Simulation summary

crystal & symmetry & case & theory & volume [Å³ per atom] & measured \\
\hline
Zn₈(NH₂)₃(OH)₂F₁₁ & P1 & - & HSE & 11.5 & - \\
Zn₃Ga & P6₃/mmc & - & r²SCAN & 15.6 & - \\
Ga2Nb5N4 & P-6m2 & no spin & r²SCAN & 12.7 & - \\
Mg₂₄Zn₄CrV₃O₃₂ & Fmmm & - & r²SCAN+U & 9.5 & - \\
Ti₃AlN & Pm3̄m & - & r²SCAN & 13.9 & - \\
zirconium ditelluride & P3̄c1 & - & r²SCAN+D4 & 33.4 & - \\
CaCdO₂ & Pnma & - & HSE & 13.7 & - \\
InTh₅Te₄ & Pmma & - & optB88-vdW & 28.9 & - \\
Mn₉Al & P4/nmm & - & r²SCAN & 14.8 & - \\
NaTi₃C₂O₂ & R3̄m & - & r²SCAN & 10.3 & - \\
Rb₄NaY₂TaO₈ & Cmce & - & r²SCAN+rVV10 & 15.8 & - \\
Pt₁₀Ag₇GaB₂ & Cm & - & r²SCAN & 15.2 & - \\
ZrCu₂P₂ & P3̄m1 & - & r²SCAN & 15.4 & - \\
Cu₂Mn₄TeSe₆S & R3̄m & - & r²SCAN & 20.7 & - \\
TiCoRu₂Al₂ & P3̄m1 & - & r²SCAN & 13.1 & - \\
uranyl sulfate & C2/c & - & r²SCAN+rVV10 & 15.2 & UO2(SO4) (P21/c): volume = 15.08 Å³/atom (diffraction) \\